revPBE gives half-Heusler MnNiSb [F-43m] an a of 5.953 angstrom. Experimentally, MnNiSb (F-43m) has a = 5.913 Å (diffraction). DFT-PBEsol predicts that tetragonal BaC2 [I4/mmm] has an a of 4.315 angstrom and a c of 7.172 angstrom. In the lab, it shows a = 4.4, c = 7.06 Å (C11 type). AM05 predicts that indium(I) bromide [Cmcm] has an a of 4.539 angstrom, a unit-cell parameter b of 12.219 angstrom and a c of 4.556 angstrom. In experiments on it, a = 4.46, b = 12.39, c = 4.73 Å (diffraction, on the paper's own axes). RPBE predicts that orthorhombic calcium metatantalate has an a of 11.304 angstrom, a unit-cell parameter b of 7.631 angstrom and a c of 5.485 angstrom. Measurements on it find a = 11.068, b = 7.505, c = 5.378 Å (diffraction, on the paper's own axes).